DFT results

Crystal  Space group  Case  Theory  Result  experiment
LiKSe  P4/nmm  -  r2SCAN  atomic volume 24.3 Å³ per atom  volume = 24.62 Å³/atom (diffraction)
Ti$_{5}$Se$_{4}$  I4/m  $\mathrm{Br_{Se}}$ center, 1 in 12  r2SCAN  lattice parameter a 9.693 Å; c lattice constant 3.485 Å; average bond length at the dopant site (6 nearest neighbors) 2.677 Å; atomic volume change ΔΩ/Ω$_{0}$ -0.061 %  -